First-principles data

Fe4PtNi3 (Cmmm, #65) / MACE-MPA-0 (machine-learned potential) / shear modulus (Hill average): 76.77 GPa / Young's modulus (Hill average): 201.9 GPa
Ba3O2Te (I4/mmm, #139) / HSE06@PBE / calculated band gap: 2.09 eV
cubic BaTiO3, [110], [001] shear strain component = +2.25% / DFT-PBEsol / energy relative to the unstrained cell: 2.404 meV/atom / shear stress: 2.841 GPa
cubic TiO2 (Fm-3m, #225) / DFT-r2SCAN / volume: 9.2 Å³/atom; vs observed: TiO2 (P42/mnm): volume 10.40 Å³/atom (diffraction)
epsilon-InSe, (0001) in-plane biaxial strain of -3% / PET-OMAD-S+D3(BJ) (machine-learned potential) (remark: without LO-TO splitting) / highest zone-center phonon frequency: 243 cm-1; vs observed: unstrained InSe (P-6m2): highest zone-centre phonon 226 cm⁻¹ (Raman scattering)
TbTe2 (P4/nmm), +1.5% biaxial strain in the (001) plane / DFT-PBEsol / strain normal to the (001) plane: -0.986 %
ordered Mg0.5Hg0.5S (P-4m2, #115), (001) in-plane biaxial strain of -1.2% / PET-MAD-S 1.6 (machine-learned potential) / volume: 24.2 Å³/atom
MgTeO4 (Cmcm, #63) / MACE-MPA-0 (machine-learned potential) / volume: 13.8 Å³/atom
ZrO2 (P42/nmc), at 5 GPa / PBE+SOC (remark: doubtful) / hole mass (harmonic mean over directions): 1.161 m_e
8H-ZnS (P63mc, #186) / DFT-r2SCAN / hole mass (harmonic mean over directions): 0.440 m_e; vs observed: ZnS (wurtzite, P63mc): hole mass 0.6 m_e
InGaAlSb3 (Imm2) / RPBE (remark: doubtful: it includes the strain energy of another functional's geometry) / energy relative to the Cm (form 1) structure: 1.16 meV/atom
CaAuAs (P63/mmc) / DFT-r2SCAN / lowest optical phonon at the zone centre (negative if imaginary): 21.23 cm⁻¹
ordered W0.5Mo0.5PBr (P-6m2, #187), at 1 GPa / rVV10 / density of states within about 0.2 eV of the Fermi level: 0.978 states/eV per atom
Y2AgGa (P4/mmm, #123), at 1.5 GPa / DFT-PBEsol / volume: 22.0 Å³/atom
ordered Sc0.8In0.2N (R-3m, #166), -1.5% strain applied along the [11-20] axis / DFT-r2SCAN / lattice constant c: 39.26 Å / density: 5.218 g/cm³ / mean distance to the nearest neighbour: 2.247 Å / shortest distance from In to its first shell of neighbours: 2.295 Å / longest distance from In to its first shell of neighbours: 2.325 Å / mean transverse strain: 0.317 %
RbSnBr3 (Pm-3m, #221) / PET-OMat-S (machine-learned potential) / volume: 40.6 Å³/atom
Cs2Zn3N2Se (P6/mmm, #191) / SevenNet-l3i5 (machine-learned potential) (remark: without LO-TO splitting) / highest zone-center phonon frequency: 760 cm-1
SnGe2Se3 (Cm, #8) / HSE06@PBE / calculated smallest direct gap: 0.210 eV
VWN2 (Imm2, #44) / PET-OMat-S (machine-learned potential) / formation energy: -0.82 eV/atom
Sr3FeWO7 (I4mm), +5.4% shear strain between [001] and [110] / DFT-PBE (remark: doubtful) / density of states within about 0.4 eV of the Fermi level: 0.312 states/eV per atom / spin polarisation near the Fermi level: -47.14 %
CuTaS3 (Pnma, #62), -2.25% strain along [001], no Poisson relaxation / DFT-PBEsol / mean electron effective mass: 0.80 m_e
Ta5N6 (P63/mcm, #193), +0.5% strain applied along the [11-20] axis / PET-OMAD-S (machine-learned potential) / energy relative to the unstrained cell: 0.333 meV/atom / uniaxial stress, positive in tension: 1.978 GPa
Pb2Cd2SnS5 (R3m, #160) / DFT-PBEsol / formation energy: -0.52 eV/atom
spinel CdCr2S4, (001) biaxial strain, ε∥ = +1%, ε⊥ = 0 / DFT-PBE / largest spin moment on one atom: 2.741 μB / energy relative to the unstrained cell: 2.141 meV/atom / mean in-plane stress, positive in tension: 1.714 GPa; vs observed: unstrained CdCr2S4 (normal cubic spinel, Fd-3m): ordered moment 3 μB (single crystal, for Cr, 2 K, SQUID magnetometry)